Calculated properties

- CuK$_{2}$As (space group #63): DFT (PBE) (remark: doubtful) mean electronic relative permittivity 6.606, long-wavelength refractive index (mean over directions) 2.570
- BaPI (space group Cc), +2.4% biaxial strain in the (100) plane: HSE06@PBE calculated band gap 0.93 eV
- SnAg$_{3}$ (space group #187): DFT (PBE) density of states within about 0.2 eV of the Fermi level 0.263 states/eV per atom, mean Fermi velocity 12.39 10⁵ m/s
- GaAlP2 (space group P3m1): DFT (PBEsol) static permittivity 11.6
- austenite (Fe): MACE-MPA-0 (machine-learned potential) (remark: not the ground state) bulk modulus 63 GPa [experiment: bulk modulus 127 GPa (fcc, zero-pressure term of linear pressure fit, synchrotron X-ray diffraction)]
- Zr$_{2}$PbBaO$_{6}$ (space group #25), ε_[100] = -3.6%, uniaxial: HSE06 hybrid DFT calculated band gap 4.91 eV
- PrB$_{6}$ (space group #221): MACE-MPA-0 (machine-learned potential) longitudinal speed of sound in a polycrystal 8.198 km/s, transverse speed of sound in a polycrystal 4.346 km/s, elastic Debye temperature 663.4 K [experiment: Debye temperature 730 K]
- ordered AlP$_{0.5}$As$_{0.5}$ (space group #160): HSEsol calculated smallest direct gap 2.864 eV
- CuMnLa (space group #74): AM05 (remark: not the ground state) net moment 0.94 μB per atom
- HfMoSe₁₀, two-dimensional structure: DFT (PBE) (remark: doubtful) work function 4.43 eV
- MoFe2Al (space group Fm-3m): DFT (PBE) (remark: not the ground state) net moment 0.21 μB per atom
- FePO$_{4}$-II, moments aligned ferromagnetically: LDA+U largest spin moment on one atom 4.219 μB [experiment: FePO4 (Pnma): ordered moment 4.15 μB (for Fe, at 2 K, by neutron diffraction, on a powder)]
- Zr$_{3}$S$_{4}$ (space group #65), under biaxial strain of -3% in the (100) plane: DFT (PBE) (remark: doubtful) energy relative to the unstrained cell 19.27 meV/atom
- 9R Li: DFT (PBEsol) volume 20.1 Å³ per atom [experiment: volume 21.06 Å³/atom (20 K, diffraction)]
- ordered Ga$_{0.5}$Al$_{0.5}$Sb (space group #115): DFT (PBEsol) volume 29.0 Å³ per atom
- Li4ZrO4 (space group Cmcm): MACE-MPA-0 (machine-learned potential) energy of formation -2.51 eV per atom [experiment: Li4ZrO4 (phase not stated): formation enthalpy -567 kcal/mol, or -2.73 eV/atom (single crystal, 298 K)]
- GaB$_{4}$N$_{3}$Sb$_{2}$ (space group #160): DFT (PBEsol) calculated band gap 0.00 eV
- Ir$_{4}$ScY (space group #216): PET-OMat-S (machine-learned potential) (remark: without LO-TO splitting) top optical phonon 233 cm⁻¹
- Hf3Mo3C2N4 (space group P3m1): DFT-LDA volume 10.8 Å³ per atom
- monoclinic ZrO2 (space group P21/c): PBE0@PBE calculated smallest direct gap 6.346 eV [experiment: smallest direct gap 5.3 eV (monoclinic, electron energy loss spectroscopy)]
- CaInAs (space group P3m1): DFT (PBEsol) calculated band gap 0.17 eV
- W$_{4}$Nb (space group #166): PET-OMat-S (machine-learned potential) energy of formation -0.05 eV per atom
- Al3As2Sb (space group P3m1): r2SCAN meta-GGA mean electron mass 0.33 electron masses
- Bi$_{2}$Mn$_{2}$Ba (space group #139): DFT (PBEsol) lattice constant a 4.389 Å, lattice constant c 14.15 Å, density 8.104 g/cm³, mean distance to the nearest neighbour 2.926 Å, shortest distance from Mn to its first shell of neighbours 2.751 Å, longest distance from Mn to its first shell of neighbours 3.103 Å [experiment: a = 4.49, c = 14.687 Å (ThCr2Si2-type tetragonal, 300 K, powder XRD)]